First-principles data

1. cubic Na2 Sb1 Tl1 (space group No. 225): HSE06, of the electrons alone, at long wavelengths birefringence 0.000, refractive index 5.170
2. tetragonal Ac1 Al1 Ca1 O4 (space group No. 107): r2SCAN meta-GGA atomic volume 12.8 Å3/atom
3. orthorhombic Cu1 Ga1 Mg1 (space group No. 62): r²SCAN+rVV10 atomic volume 15.7 Å3/atom
4. tetragonal Mo1 Na2 Se4 (space group No. 121): r2SCAN meta-GGA conduction-band effective mass 0.58 m₀
5. tetragonal In1 Li1 Pt2 (space group No. 139): phonons alone in r²SCAN, at 300 K electron MFP at 300 K from r²SCAN 26.5 nm
6. hexagonal Ge3 Y5 (space group No. 193): DFT (PBEsol) atomic volume 24.3 Å3/atom
7. monoclinic Ba2 O6 Te1 Tl1 (space group No. 12): r2SCAN meta-GGA energy width ΔE of the transparent range above the lowest plasmon resonance 0.76 eV, hyperbolic bandwidth 0.00 eV, chroma in the L*a*b* color space 11, lightness L* 48, color coordinate a* -2, yellowness (b*) 10
8. tetragonal Ca2 Cd5 Si1 (space group No. 123): DFT (PBEsol) net magnetic moment μ 0.00 μB per atom
9. chalcopyrite CuGaTe2: the Wannier-Mott model (on r²SCAN's masses and permittivity) Wannier-Mott exciton radius 118.5 Å, Wannier-Mott exciton binding energy 0.005 eV
10. cubic Lu1 Rh3 (space group No. 221), wavelength: 633, thickness: 10: DFT (PBEsol) yellowness (b*) 6, chroma in the L*a*b* color space 6, total solar absorptance of a smooth, flat surface 27 %, daylight transmittance at a film thickness of 10 nm 22 %, hyperbolic bandwidth 0.00 eV, absolute reflectance anisotropy between polarizations at 633 nm 0 points
11. orthorhombic As1 Ba1 Cd1 Sb1 (space group No. 44): r2SCAN meta-GGA net magnetic moment μ 0.00 μB per atom
12. orthorhombic O4 Pb2 Ti1 (space group No. 42): r²SCAN+rVV10 calculated density 8.72 g/cm3, ΔE vs. competing phases 72 meV/atom, atomisation energy per atom 5.37 eV/atom
13. hexagonal La1 O1 P1 Zn1 (space group No. 186): r2SCAN meta-GGA calculated density 5.57 g/cm3, atomisation energy per atom 4.95 eV/atom
14. tetragonal zircon BiVO4: r2SCAN meta-GGA atomic volume 14.3 Å3/atom [expt.: volume = 14.63 Å³/atom (diffraction)]
15. PdP4S5 (space group P42/mnm): r²SCAN+rVV10 total (electronic + ionic) dielectric constant 8.0
16. KBaCl3 (space group P3m1): HSE06 hybrid DFT atomic volume 31.9 Å3/atom
17. Ba2CaHg (space group P4/mmm): r2SCAN meta-GGA net magnetic moment μ 0.00 μB per atom
18. tetragonal C4 O4 Sr1 (space group No. 83): r²SCAN+rVV10 (remark: without LO-TO splitting) highest-frequency Γ mode without LO–TO splitting 1841 1/cm
19. trigonal B2 F7 Li1 (space group No. 143): r2SCAN meta-GGA formation energy -3.07 eV/atom
20. orthorhombic F7 K1 Lu2 (space group No. 65): r2SCAN meta-GGA formation energy -4.13 eV/atom
21. cubic Ru2 Sb1 Tb1 (space group No. 225): HSE06 hybrid DFT (remark: 4f levels left out) theoretical band gap 0.22 eV
22. hexagonal Ba2 Br1 Ni1 Rh1 (space group No. 187): r²SCAN+rVV10 formation energy -0.91 eV/atom
23. TeI (space group C2/m): r²SCAN+D4 formation energy -0.06 eV/atom [expt.: TeI (α, P-1): formation enthalpy = -7.91 kJ/mol (298.15 K, e.m.f.)]
24. KMgBr2Cl (space group Cmcm): HSE06 hybrid DFT theoretical minimum direct band gap 5.46 eV